SCAN+rVV10 gives F2 O2 W1 (Cmcm, orthorhombic) a volume of 12.4 Å^3/atom. BEEF-vdW predicts that S1 Ti2 Y1 (R3m, rhombohedral) has a volume of 20.4 Å^3/atom. GAM predicts that CuF3 (P6322) (-3% biaxial strain in the (10-10) plane) has a volume of 11.2 Å^3/atom. HSE06 predicts that MoRh6Sn (P4/mmm) has a volume of 14.3 Å^3/atom. PBEsol gives Mg1 Pb3 S5 Sn1 (R3m, rhombohedral) a volume of 23.7 Å^3/atom. LDA predicts that Au2 Cd1 Se4 Sn1 (I-42m, tetragonal) has a volume of 26.3 Å^3/atom. PBEsol predicts that ordered LaAs0.5Sb0.5 (R-3m, rhombohedral) has a volume of 30.9 Å^3/atom. HSEsol predicts that Mg1 N1 O1 Sc1 (P4/mmm, tetragonal) (under 2.5 GPa) has a volume of 10.2 Å^3/atom. PBEsol gives Se2 Te1 Zr3 (R32, rhombohedral) a volume of 20.8 Å^3/atom. r²SCAN+rVV10 gives Co4 Rh1 Zr1 (F-43m, cubic) a volume of 12.8 Å^3/atom. PBEsol predicts that Li1 O1 (P-6m2, hexagonal) has a volume of 8.2 Å^3/atom. When Li1 O1 (P63/mmc) is measured, the volume is 8.47 Å³/atom (diffraction). PBEsol predicts that Co3Cu (Immm) has a volume of 10.6 Å^3/atom.